| crystal | space group | case | method | remark | result | experiment |
|---|---|---|---|---|---|---|
| Cd2SiO4 | Pbam | - | PBEsol | - | mean atomic volume 11 Å³ per atom | - |
| CdMg3KP3 | Pmm2, No. 25 | - | HSE06 | doubtful: it includes the strain energy of another functional's geometry | heat of formation -0.6 eV per atom | - |
| ordered TiMo0.5W0.5Ag3Al3 | Fmmm, No. 69 | uniaxial strain ε = +2.4% along [010] | LDA | - | D(E) averaged from about 0.4 eV below to about 0.4 eV above E_F 0.699 states/eV per atom | - |
| LuYO3 | R-3c, No. 167 | - | WC | - | hole effective mass (harmonic mean over directions) 0.843 m_e | - |
| TaLi7O6 | R3, No. 146 | +3% shear, axes [11-20] and [1-100] | r2SCAN | doubtful | conduction-band effective mass 2.84 m_e | - |
| VAuF6 | R-3, No. 148 | uniaxially strained by +3% along [0001], zero transverse strain | M05-2X | - | computed bandgap 5.2 eV | - |
| C14H12Br4 | P-1 | - | HSE06+D3 | - | d_max from H to its first coordination shell 1.087 angstrom | - |
| NiPtCoFe | Pmmm, No. 47 | - | EAM (force field) | - | G_VRH 51.72 GPa; E_VRH 142.0 GPa; Poisson's ratio (Hill) 0.372; polycrystalline longitudinal sound velocity 4.416 km s⁻¹; polycrystalline transverse sound velocity 1.991 km s⁻¹; Debye temperature (elastic) 294.2 K | - |
| ordered Zn0.6Hg0.4Se | R3m, No. 160 | - | SevenNet-l3i5 (machine-learned potential) | - | mean atomic volume 26 Å³ per atom | - |
| Ir5FeV4 | P4/mmm, No. 123 | - | PBEsol | - | heat of formation -0.4 eV per atom | - |
| Na3Ba3As2Bi | P-62m, No. 189 | P = 1.5 GPa | SCAN | - | computed bandgap 1.1 eV | - |
| PbSi4 | Imm2, No. 44 | - | HSE06 | doubtful: it includes the strain energy of another functional's geometry | heat of formation 0.2 eV per atom | - |
| coronene (C24H12) | - | P = 1 GPa | HISS | - | computed E_g^dir 3.221 eV | C24H12 (P21/c): optical gap 2.8 eV (film, 100 nm, electron energy-loss spectroscopy) |
| InIr2Y | P63/mmc, No. 194 | - | MACE-MPA-0 (machine-learned potential) | - | mean atomic volume 20 Å³ per atom | - |
| NiMoSb2 | P63/mmc | - | HSE06 | - | heat of formation -0.1 eV per atom | - |
| Cd3Hg2SeTe4 | R3m | - | HSE06 | - | mean atomic volume 34 Å³ per atom | - |